Simulation summary

Sn2ZrPtS4Se4, nanosheet
functional: PBE0@PBE
theoretical Eg^dir: 1.912 eV

wurtzite aluminum monophosphide
functional: LDA
theoretical Eg^dir: 2.338 eV
lab value: AlP (F-43m): smallest direct gap = 3.6 eV (298 K)

galena (lead monosulfide), ε_biax = +1% in the (001) plane
functional: GW (G₀W₀@PBE)
theoretical Eg^dir: 0.875 eV
lab value: unstrained PbS (rocksalt, Fm-3m): smallest direct gap = 0.41 eV (300 K, direct)

barium zinc fluoride (BaZnF4) in Cmc2_1, orthorhombic
functional: GGA-PBEsol
theoretical Eg^dir: 4.689 eV

ordered Mg0.5Zn0.5O in P-4m2, tetragonal
functional: GW (G₀W₀@PBE)
theoretical Eg^dir: 3.757 eV
lab value: Mg0.5Zn0.5O (alloy, P63mc): band gap = 4.5 eV (film)

GeY2S4 in I-4m2, +0.75% uniaxial strain along [001]
functional: HSE06@PBE
theoretical Eg^dir: 1.977 eV

ilmenite-type magnesium titanium trioxide, P = 5 GPa
functional: HSE03
theoretical Eg^dir: 5.043 eV
lab value: MgTiO3 (geikielite, R-3) at ambient pressure: band gap = 3.7 eV

β-potassium bismuth disulfide
functional: HSE06@PBE
theoretical Eg^dir: 2.441 eV
lab value: KBiS2 (alloy, Fm-3m): band gap = 1.23 eV (diffuse reflectance)

SrSnBr4 in P4/nmm, tetragonal, P = 1 GPa
functional: r²SCAN+rVV10
theoretical Eg^dir: 3.105 eV

Sc2GaN3 in P-3m1, trigonal, -2.4% axial strain in the [11-20] direction
functional: GW (G₀W₀@PBE)
theoretical Eg^dir: 2.858 eV

ScY3O6 in P-3m1, on the lattice of ScIn3O6
functional: GGA-PBE
theoretical Eg^dir: 3.688 eV

2H-carborundum
functional: GW (G₀W₀@PBE)
theoretical Eg^dir: 4.978 eV
lab value: SiC (3C, F-43m): smallest direct gap = 5.8 eV (X5v-X1c critical point transition, assigned with band calculation, reflectivity)

ordered AlSe0.5S0.5, nanosheet, +1% equibiaxial in-plane strain
functional: HSE06@PBE
theoretical Eg^dir: 3.441 eV

Hf4SSe6Te in Pm, +2.4% biaxial strain in the (001) plane
functional: PBE0
theoretical Eg^dir: 1.363 eV

quartz (silicon(IV) oxide) in P3_221, trigonal
functional: GW (G₀W₀@PBE)
theoretical Eg^dir: 9.347 eV
lab value: SiO2 (P42/mnm): optical gap = 8.75 eV (single crystal, 290 K, optical absorption threshold)

MgCd2Se3 in P3m1, P3m1 order with 17% unlike pairs
functional: HSE
theoretical Eg^dir: 1.833 eV

4H-Si in P63/mmc
functional: r²SCAN
theoretical Eg^dir: 1.552 eV
lab value: Si (diamond, Fd-3m): smallest direct gap = 3.4 eV (approximate)

Sr2BiTaO6 in Amm2, orthorhombic, ε_biax = -1% in the (010) plane
functional: GGA-PBE
theoretical Eg^dir: 1.813 eV

magnesium monoxide (MgO), ε_biax = +2.4% in the (111) plane, all other strains zero
functional: HSE06@PBE
theoretical Eg^dir: 5.656 eV
lab value: unstrained MgO (Fm-3m): band gap = 7.7 eV (approximate)

hexagonal zinc monosulfide
functional: PBE0@PBE
theoretical Eg^dir: 4.359 eV
lab value: band gap = 3.91 eV (2H, 2 K, gap at Gamma)

MgGeZn2O4 in P3m1, trigonal, using the MgCdZn2O4 cell parameters
functional: HSE
theoretical Eg^dir: 2.473 eV

CuAu-I ordered In0.5Ga0.5As in P-4m2, tetragonal, P = 3 GPa
functional: HSE
theoretical Eg^dir: 1.014 eV
lab value: In0.5Ga0.5As (alloy, F-43m) at ambient pressure: band gap = 0.75 eV

magnesium dibromide (MgBr2) in R-3m, rhombohedral
functional: LDA
theoretical Eg^dir: 4.059 eV
lab value: MgBr2 (P-3m1): band gap = 8.2 eV

ordered SnS0.5Se0.5, nanosheet
functional: GGA-PBEsol
theoretical Eg^dir: 1.042 eV

ordered Si0.5Ge0.5 in P3m1, trigonal
functional: HSE
theoretical Eg^dir: 1.159 eV

RbBa4Sb3O in I4/mcm, tetragonal, using the KBa4Sb3O cell parameters
functional: r²SCAN
theoretical Eg^dir: 1.259 eV

wurtzite gallium monoarsenide
functional: HSE
theoretical Eg^dir: 0.934 eV
lab value: GaAs (sphalerite, F-43m): band gap = 1.43 eV (at Γ)

TiSiC2 in R3m, rhombohedral
functional: GGA-PBEsol
theoretical Eg^dir: 1.356 eV

ordered In0.5Ga0.5N in P3m1, trigonal
functional: GW (G₀W₀@PBE)
theoretical Eg^dir: 0.694 eV
lab value: In0.5Ga0.5N (alloy, wurtzite, P63mc): band gap = 1.75 eV (film, 295 K, optical absorption)

GeSi5 in P2/m, monoclinic, P = 3 GPa
functional: GGA-PBEsol
theoretical Eg^dir: 0.514 eV

GaSBr in Pmmn, orthorhombic, -1.2% axial strain in the [010] direction
functional: GW (G₀W₀@PBE)
theoretical Eg^dir: 2.365 eV

CdZnW2O8 in P2, +4.5% shear strain between [001] and [010]
functional: GGA-PBE
theoretical Eg^dir: 2.988 eV